{"formula": "NbTaK2S6", "sg": "Pm", "xc": "PBEsol", "volume [Å³/atom]": 22.7}
{"formula": "Hf2PS2Cl", "sg": "Pm", "xc": "SevenNet-l3i5+D3(BJ) (machine-learned potential)", "volume [Å³/atom]": 22.0}
{"formula": "Ga3P2Sb", "sg": "P3m1", "xc": "PBEsol", "volume [Å³/atom]": 22.7}
{"formula": "SnSiGe2", "sg": "P3m1", "xc": "PBEsol", "volume [Å³/atom]": 24.9}
{"formula": "Ni2MnCo3Fe2", "sg": "Pmmm", "xc": "PBEsol", "volume [Å³/atom]": 10.8}
{"formula": "Na3BaSr2P3", "sg": "Amm2", "xc": "PBE+D3", "volume [Å³/atom]": 26.3}
{"formula": "dhcp K", "sg": "P63/mmc", "measured": "K (Im-3m): volume = 71.77 Å³/atom (66 K, diffraction)", "xc": "PBE", "volume [Å³/atom]": 72.1}
{"formula": "LaNbGe3", "sg": "P63/mmc", "xc": "PBEsol", "volume [Å³/atom]": 20.2}